Computed values

AlWO4 in C2/m, (20-1) surface, against: TiO2 by band alignment (HSE06, as a correction to r2SCAN+rVV10) → HSE06 electron injection barrier from rutile TiO2 at the most stable facet -0.52 eV, energy barrier for hole transfer from rutile-phase TiO2 calculated with HSE06 -0.52 eV, HSE06 minimum band offset relative to rutile TiO2 -0.52 eV
Ge2P2Se6 in Pc by HSE06+D3 → calculated direct gap Eg^dir 2.30 eV, calculated band gap with SOC 2.14 eV, calculated density 4.65 g/cm³, energy relative to competing phases 31 meV atom⁻¹; vs measured: Ge2P2Se6 (amorphous): density 3.9 g/cm³ (glass)
BaCaSi in Pnma by a fit to the RPA's screening (on r2SCAN's bands) → inverse range of the dielectric screening 1.14 Å⁻¹
W3Rh2SiC in Fd-3m by r²SCAN → formation energy -0.2 eV per atom
Fe2VAl in P-3m1 by r²SCAN → bulk modulus B 236 GPa
AsPSe3 in P21/c by r2SCAN+D4 → average volume per atom 26 Å³ per atom
Hf3Os4Sn in P4/mmm by r²SCAN → G-modulus 133 GPa, Young's modulus E 337 GPa
Cu8HfTa7O24 in P2 by r²SCAN → G-modulus 31 GPa, Young's modulus E 81 GPa
CaPdAs in Pnma by r2SCAN+rVV10 → magnetic moment per atom 0.0 Bohr magnetons per atom
SrGeTe2 in R-3m by DD-r2SCANH with spin-orbit coupling → DD-r2SCANH minimum direct gap minus fundamental gap 0.04 eV
Sc2HfGeSe6 in R-3 by r²SCAN → weighted surface energy of the Wulff shape 0.18 J/m2, Wulff area ratio A_{hkl}/A_total for the dominant form 70 %, flatness of the Wulff construction 5.43, Wulff shape elongation 1, formation energy of a 5-nanometer particle -1.382 eV per atom
orthorhombic perovskite barium cerate in Pnma by r²SCAN → calculated density 6.30 g/cm³, energy relative to competing phases -39 meV atom⁻¹, cohesive energy Ec 6.33 eV per atom; vs measured: density 6.355 g/cm³ (perovskite type, X-ray cell volume)
AlTi3O8 in Pmmn by HSE06 → calculated direct gap Eg^dir 1.54 eV, calculated density 3.75 g/cm³, energy relative to competing phases 132 meV atom⁻¹
Cs2Cu3GaS4 in Ibam by r²SCAN → calculated density 4.88 g/cm³, energy relative to competing phases 43 meV atom⁻¹, cohesive energy Ec 3.60 eV per atom
NbFeSn in P-62m by r²SCAN → calculated bandgap 0.0 eV
CrB-type HfAl in Cmcm, (001) surface by r²SCAN → γ_surf 1.9 J/m2
Sr5Nb4O15 in P-3c1 by r²SCAN → G-modulus 67 GPa, Young's modulus E 171 GPa
NaMgZnBeScSe5 in Pm by HSEsol → calculated direct gap Eg^dir 2.23 eV, calculated density 4.45 g/cm³, energy relative to competing phases 52 meV atom⁻¹
In27BiAs26 in F-43m by HSEsol → average volume per atom 28 Å³ per atom
hafnium oxide in Pbca by r²SCAN → calculated density 8.93 g/cm³, energy relative to competing phases 44 meV atom⁻¹, cohesive energy Ec 7.77 eV per atom; vs measured: HfO2 (phase not stated): density 10.2 g/cm³, cohesive energy 7.98 eV per atom (atomization enthalpy at 298 K, from measured heats, thermochemical cycle)
Ru2ZrAl in P4/mmm, (112) surface by r²SCAN → work function 3.9 eV
Be5SeS4 in R3m by HSE06+D3 → calculated bandgap 3.7 eV
Cs2MgGeCl6 in Amm2 by r²SCAN → average volume per atom 29 Å³ per atom
Gd2LuMg2Si3O11N in I-4 by PBEsol ΔSCF, scaled to measurement → est. first 4f-to-5d transition energy of Ce(III) in absorption 2.05 eV
Co47BeSi23B in Pm by r²SCAN → average volume per atom 10 Å³ per atom
Sn2TeSe in R3m, (11-20) surface by r2SCAN+rVV10 (remark: perhaps lowered by a distortion) → γ_surf 0.4 J/m2
AgIn2AsSe2 in I-4m2 by r2SCAN+rVV10 → calculated bandgap 0.1 eV
La3Ge2 in R-3, (10-11) facet by r²SCAN → γ_surf 0.8 J/m2
Zn4TeSe3 in P3m1, (11-20) surface by r2SCAN+rVV10 → ionization potential (IP) 5.6 eV
PrNiGa in P4/nmm by r²SCAN → average volume per atom 21 Å³ per atom
LiNiAl2 in Fm-3m by r²SCAN → magnetic moment per atom 0.0 Bohr magnetons per atom
Sc2PbC in P63/mmc, (10-11) facet by r²SCAN → work function 3.6 eV